Mo4GaSe8 [F-43m] | DFT-PBEsol | cell volume per atom: 19.9 Å^3/atom; vs expt.: volume = 20.20 Å³/atom (65 K, diffraction)
TiNiSi4 [Amm2] | DFT-PBEsol | cell volume per atom: 13.1 Å^3/atom
Sb$_{4}$Se$_{3}$Te$_{3}$ [Pm], -3% [100] uniaxial strain | PBE+D3(BJ) | cell volume per atom: 29.1 Å^3/atom
InBi [P4/nmm] | PET-OMat-S (machine-learned potential) | cell volume per atom: 31.4 Å^3/atom; vs expt.: volume = 29.88 Å³/atom (diffraction)